Task: estimate the DFT-LDA result for C15 TiCo2 (strained +1.8% in shear between [001] and [110]).
Answer: calculated band-gap energy 0.00 eV

Q: What does AM05 give for Hf3ZrCN3 in Pm-3m?
A: The calculated band-gap energy is 0.00 eV.

Q: What does DD-r²SCANH give for Y2Ge2O7 in C2/m?
A: The calculated band-gap energy is 7.51 eV.

Task: estimate the PBEsol+D3(BJ) result for CaTlO6I in P312.
Answer: calculated band-gap energy 1.66 eV

Q: What does HSEsol give for Pt5InP in P4/mmm?
A: The calculated band-gap energy is 0.00 eV.

Task: estimate the rMS-RPBEl result for rutile-type RuO2 (strained +2.25% in shear between [100] and [001]).
Answer: calculated band-gap energy 0.00 eV
Measurements on unstrained RuO2 (rutile, P42/mnm) find a band gap of 0 eV (metallic, no gap).

Q: What does ωB97X give for c-BN (uniaxial strain ε = -1% along [001])?
A: The calculated band-gap energy is 10.99 eV.
Experimentally, unstrained BN (cubic, F-43m) has a band gap of 6.17 eV (single crystal, indirect, estimated from luminescence, cathodoluminescence).

Q: What does HSE06 hybrid DFT give for ordered AgAlS0.5Se1.5 in C2 (uniaxial strain ε = +2.4% along [100])?
A: The calculated band-gap energy is 2.46 eV.

Q: What does MN15 give for ordered Ga0.25Al0.75N in R-3m (biaxial ε_∥ = -2%, (0001) plane)?
A: The calculated band-gap energy is 6.95 eV.
Measurements on Ga0.25Al0.75N (alloy, wurtzite, P63mc) find a band gap of 5.25 eV (film, 300 K, deep-UV photoluminescence).

Q: What does HSE06 hybrid DFT give for Cu2HgGeS2Te2 in Fmm2 (remark: doubtful)?
A: The calculated band-gap energy is 0.64 eV.

Q: What does HSE06 hybrid DFT give for Cs2RbTlCl4 in I4/mmm (uniaxial strain ε = +1% along [001])?
A: The calculated band-gap energy is 4.98 eV.

Q: What does HSE06 hybrid DFT give for ZrPbO4 in I41/a?
A: The calculated band-gap energy is 2.98 eV.